DFT results

lutetium nickel borocarbide (I4/mmm, No. 139) (under biaxial strain of +1.2% in the (110) plane) was studied in PET-OMAD-S (machine-learned potential), where its average volume per atom equals 10 Å3/atom.

Within MACE-MPA-0 (machine-learned potential), CrFeInO₄ (R3m, No. 160) is found to have an average volume per atom of 13 Å3/atom.

Within r2SCAN meta-GGA, manganese chromite (I4₁md, No. 109) (remark: doubtful: it includes the strain energy of another functional's geometry) is found to have a formation energy per atom of -2.4 eV atom⁻¹.

MnMg₄O₅ (R-3m, No. 166) (ε_[0001] = +0.8%, uniaxial) was studied in PBE+U, where its magnetic moment per atom equals 0.5 μ_B/atom.

Within DFT (PBEsol), WIn₆O₁₂ (R-3, No. 148) ((0001) biaxial strain, ε∥ = +4.5%, ε⊥ = 0) is found to have an average nearest-neighbor distance of 2.078 Å, a shortest W–X distance (X in the first shell) of 1.951 Å and a longest W bond length in the first coordination shell of 1.951 Å.

Within DFT (PBEsol), PbTiBa₂O₆ (P4/mmm, No. 123) is found to have a calculated density of 7.317 g cm⁻³, an average nearest-neighbor distance of 2.180 Å, an a-axis lattice constant of 4.149 Å, a c-axis lattice parameter of 8.249 Å and an average Ba-site bond length (12 nearest neighbors) of 2.929 Å.

Within HSE06 hybrid DFT, MoTiTe4 (P4/mmm) (-1.5% biaxial strain in the (001) plane) is found to have a calculated electronic band gap of 0.0 eV.

PdHf₂H₂ (I4/mmm, No. 139) was studied in DFT-LDA, where its near-Fermi-level density of states (DOS, window half-width ≈ 0.2 eV) equals 0.683 states/eV per atom.

Pd₃Rb₂Se₄ (Fddd, No. 70) was studied in DFT (PBE), where its average volume per atom equals 29 Å3/atom.

Within non-SCC DFTB (tight binding), orthorhombic tridymite (silica) (C222₁, No. 20) (ε_[001] = +1%, uniaxial) is found to have a strain energy per atom of 0.148 meV atom⁻¹ and a σ (uniaxial, tension positive) of 0.318 GPa.

Experiment gives unstrained TlBr (Pm-3m) a band gap of 2.68 eV. Within r2SCAN meta-GGA, rock salt thallium(I) bromide (constrained to the TlCl lattice) is found to have a calculated electronic band gap of 2.2 eV.

Experiment gives GaPO4 (P3121) a = 4.874, c = 11.033 Å (α-quartz structure, 173 K, diffraction) and a density of 3570 kg/m³. quartz-type gallium phosphate was studied in DFT (PBE), where its a-axis lattice constant equals 5.010 Å, its c-axis lattice parameter equals 11.26 Å, its calculated density equals 3.353 g cm⁻³ and its average nearest-neighbor distance equals 1.596 Å.

carbon dioxide (Ima2, No. 46) (under biaxial strain of -1% in the (010) plane) was studied in PBE+D3(BJ), where its strain energy per atom equals 1.789 meV atom⁻¹ and its half-trace of the in-plane stress tensor (compression negative) equals -3.229 GPa.

Experimentally, BiBaNa (P-62m) has a = 8.591, c = 5.091 Å (diffraction). Within DFT (PBEsol), BiBaNa (P-62m, No. 189) is found to have an a-axis lattice constant of 8.560 Å, a c-axis lattice parameter of 5.102 Å, a calculated density of 5.682 g cm⁻³, an average nearest-neighbor distance of 3.389 Å, a shortest Bi–X distance (X in the first shell) of 3.280 Å and a longest Bi bond length in the first coordination shell of 3.620 Å.

Within PBE+D3(BJ), aluminium chloride (C2/m, No. 12) is found to have a calculated smallest direct gap of 5.226 eV.

HfSi₃C₄ (P3m1, No. 156) was studied in GFN1-xTB (tight binding), where its bulk modulus K equals 162 GPa.

Within DFT (PBEsol), VNbP₂ (Imm2, No. 44) (under biaxial strain of -1.5% in the (001) plane) is found to have an average band velocity magnitude at EF of 2.630 10⁵ m/s.

Experimentally, unstrained Li2GeO3 (Cmc21) has an optical gap of 6.0 eV. Within HSE06@PBE, lithium metagermanate (Cmc2₁, No. 36) (under biaxial strain of +1% in the (010) plane) is found to have a calculated smallest direct gap of 5.392 eV.

Ga2AlNP2 (Imm2) (at 20 GPa) was studied in DFT (PBE), where its longest P bond length in the first coordination shell equals 2.238 Å and its (V − V0)/V0 equals -13.90 %.

tetragonal tin monoxide was studied in SevenNet-0 (machine-learned potential) (remark: doubtful: it includes the strain energy of another functional's geometry), where its energy relative to the Cmc21 phase equals -111.1 meV atom⁻¹.

Bi₃Sb (Pm, No. 6) (ε_[001] = +2.25%, uniaxial) was studied in PBE+D3, where its average volume per atom equals 35 Å3/atom.

SnLiKN₂ (P-4m2, No. 115) was studied in PET-OMat-S (machine-learned potential), where its bulk modulus K equals 52 GPa.

Within PET-MAD-S 1.6 (machine-learned potential), MgRu6As2P2 (Amm2) (remark: without LO-TO splitting) is found to have a top zone-centre optical mode of 394 1/cm.

Within DFT (PBEsol), NiPtSi₂ (Pmn2₁, No. 31) (ε_[010] = -0.5%, uniaxial) is found to have a near-Fermi-level density of states (DOS, window half-width ≈ 0.2 eV) of 0.266 states/eV per atom, a strain energy per atom of 0.220 meV atom⁻¹ and a σ (uniaxial, tension positive) of -0.887 GPa.

ordered Na₀.₅Li₀.₅BaSb (P-62m, No. 189) was studied in PET-OMat-S (machine-learned potential) (remark: without LO-TO splitting), where its top zone-centre optical mode equals 265 1/cm.

InCu₂ScO₄ (C2/m, No. 12) (ε_[001] = +2%, uniaxial) was studied in SevenNet-l3i5 (machine-learned potential), where its average volume per atom equals 14 Å3/atom.

Sn₂PbBaO₆ (P4/mmm, No. 123) ((001) biaxial strain, ε∥ = +1.6%, ε⊥ = 0) was studied in HSE06@PBE, where its calculated smallest direct gap equals 2.672 eV.

Within DFT (PBE), Al₂CoTi (Fm-3m, No. 225) (remark: without LO-TO splitting) is found to have a top zone-centre optical mode of 348 1/cm.

NiBaOSe (Cmcm, No. 63) was studied in DFT (PBE), where its longest Se bond length in the first coordination shell equals 2.351 Å.

Sc₂CO₅ (Imm2, No. 44) was studied in SevenNet-l3i5+D3(BJ) (machine-learned potential) (remark: without LO-TO splitting), where its top zone-centre optical mode equals 1543 1/cm.

ordered Ta₁.₅Nb₁.₅RuC₂ (P-3m1, No. 164) (+2% strain along the [1-100] axis, no transverse cell relaxation) was studied in DFT (PBE), where its near-Fermi-level density of states (DOS, window half-width ≈ 0.4 eV) equals 0.554 states/eV per atom, its strain energy per atom equals 6.741 meV atom⁻¹ and its σ (uniaxial, tension positive) equals 8.318 GPa.

In the lab, Co (Fm-3m) shows a volume of 11.13 Å³/atom (291 K, diffraction). Within DFT (PBE), Co (Fm-3m) (remark: doubtful) is found to have an average volume per atom of 10 Å3/atom.